DFT results

formula & symmetry & system & theory & remark & result & observed \\
\hline
rhombohedral FLuO & R-3m, #166 & - & HISS & - & calculated minimum direct energy gap 7.875 eV & - \\
trigonal Pb4Se5Sn2Te & P3m1, #156 & at 6 GPa & MACE-MPA-0 (machine-learned potential) & - & average volume per atom 27.1 A^3/atom & - \\
post-perovskite CaO3Rh & - & - & r2SCAN & - & E_f -1.96 eV per atom & - \\
cubic FeLaO3 & Pm-3m, #221 & - & LDA & - & magnetization M 0.53 μ_B/atom & FeLaO3 (orthorhombic perovskite, Pnma): saturation moment per atom 0.0088 μB (single crystal, in a saturating field, weak ferromagnetic moment of canted antiferromagnet) \\
Ru3Si2B2 & Cmmm & - & PBEsol+DMFT & - & calculated Eg 0.00 eV & - \\
monoclinic C12H28NiP2Se4 & P2_1/c, #14 & at 4.5 GPa & r²SCAN+rVV10 & doubtful & conduction-band effective mass 2.23 m₀ & - \\
orthorhombic Co6Ga5Ge & Cmmm, #65 & spin-restricted & OFR2 & doubtful: it includes the strain energy of another functional's geometry & E − E(FM start) 34.32 meV per Co atom & - \\
orthorhombic ordered Ge0.5Si3.5C & Imm2, #44 & +0.75% [010]/[001] shear strain & r2SCAN & - & average distance from each atom to its closest neighbor 2.081 angstrom; shortest Ge nearest-neighbour distance 2.306 angstrom; longest Ge bond length in the first coordination shell 2.325 angstrom & - \\
trigonal Po & P3_221, #154 & - & PBEsol & - & lowest Γ-point phonon frequency excluding acoustic modes (imaginary reported as negative) 46.29 cm⁻¹ & - \\
tetragonal AlGe3Ni4Y2 & P-4m2, #115 & - & optPBE-vdW & - & calculated Eg 0.00 eV & - \\
triclinic Ag2CdSSiTe3 & P1, #1 & ordered P1 structure with 67% unlike-atom pairs & PBEsol & - & energy per atom referenced to the Cm-ordered phase with 67% unlike pairs -3.732 meV atom⁻¹ & - \\
Pd2Cu3 & I4/mmm & - & PBEsol & - & E_f -0.10 eV per atom & - \\
HfIrAg & Cmcm & - & OFR2 & - & DOS within ~0.2 eV of EF 0.402 states/eV per atom & - \\
rhombohedral NiTi & R-3m, #166 & - & r2SCAN & - & average volume per atom 13.8 A^3/atom & NiTi (P21/m): volume 13.69 Å³/atom (diffraction) \\
monoclinic As4S3Se2 & C2/c, #15 & - & PBEsol+D3 & doubtful & direction-averaged hole mass mh (harmonic mean) 0.629 m₀ & - \\
tetragonal Ge2Ni2Np & I4/mmm, #139 & - & r2SCAN & not the ground state & DOS within ~0.2 eV of EF 1.006 states/eV per atom; near-EF spin polarization -3.60 %; maximum spin magnetic moment on a single atom 3.752 μB & - \\
LuMnAl & Imma & - & r2SCAN & - & magnetization M 0.00 μ_B/atom & - \\
C22H19NOSe & P1 & at 1 GPa & MACE-MPA-0+D3(BJ) (machine-learned potential) & - & lowest Γ-point phonon frequency excluding acoustic modes (imaginary reported as negative) 43.32 cm⁻¹ & - \\
orthorhombic ordered Ba0.5Ca0.5Pb2 & Pnma, #62 & (010) in-plane biaxial strain of +4.5% & PBEsol & - & DOS within ~0.4 eV of EF 0.560 states/eV per atom; E_strained − E_unstrained 23.12 meV atom⁻¹; average in-plane normal stress (+ tensile, − compressive) 2.169 GPa & - \\
rhombohedral Al4CaGe2Hg & R-3m, #166 & - & PBEsol & - & E_f -0.21 eV per atom & - \\
rhombohedral AgLuTe2 & R-3m, #166 & - & vdW-DF-cx & doubtful: it includes the strain energy of another functional's geometry & E_f -0.76 eV per atom & - \\
cubic In3S4 & Fd-3m, #227 & (001) in-plane biaxial strain of +2% & PBEsol & - & DOS within ~0.4 eV of EF 0.329 states/eV per atom; average in-plane normal stress (+ tensile, − compressive) 0.797 GPa & - \\
tetragonal Al3Cu4Ta & P4/mmm, #123 & - & WC & - & DOS within ~0.2 eV of EF 0.243 states/eV per atom & - \\
hexagonal CuLuO2 & P6_3/mmc, #194 & - & PBEsol & - & lowest Γ-point phonon frequency excluding acoustic modes (imaginary reported as negative) 26.66 cm⁻¹; average ε∞ 5.202; directionally averaged long-wavelength refractive index 2.281; birefringence Δn (ne − no) -0.153 & - \\
orthorhombic AuGe2Sr & Cmcm, #63 & (001) in-plane biaxial strain of +1% & r2SCAN & - & longest Ge bond length in the first coordination shell 2.700 angstrom; εzz (z normal to the (001) plane) -1.572 % & - \\
trigonal AlNaO8W2 & P-3m1, #164 & - & MS0 & - & E_f -2.41 eV per atom & - \\
monoclinic Nb4PtRu5 & C2/m, #12 & - & PBEsol & - & average volume per atom 15.2 A^3/atom & - \\
MgAg2SiTe4 & I-42m & -0.5% uniaxial strain along [110] & r2SCAN & - & conduction-band effective mass 0.15 m₀ & - \\
Cd5SeTe4 & I-4 & - & PET-MAD-S 1.6 (machine-learned potential) & - & bulk elastic modulus 39 GPa & - \\
monoclinic Br6C2Se & P2_1/m, #11 & at 3 GPa & GW (G0W0@r²SCAN) & - & calculated Eg 1.96 eV & - \\
tetragonal CoCuTi6 & I4/mmm, #139 & - & LDA & doubtful: it includes the strain energy of another functional's geometry & E_f -0.13 eV per atom & - \\
monoclinic S5TaW & C2/c, #15 & at 1.5 GPa & mBEEF & - & average volume per atom 21.0 A^3/atom & - \\